Computed values

At the LDA level, S2Ti (space group P-3m1) (remark: without LO-TO splitting) shows an ω_max(Γ) of 385 cm^-1.
At the r²SCAN level, rutile GeO2 (space group P4_2/mnm) (remark: without LO-TO splitting) shows an ω_max(Γ) of 851 cm^-1. Measurements on it find a highest zone-centre phonon of 873 cm⁻¹ (rutile-type, 300 K, micro-Raman spectroscopy).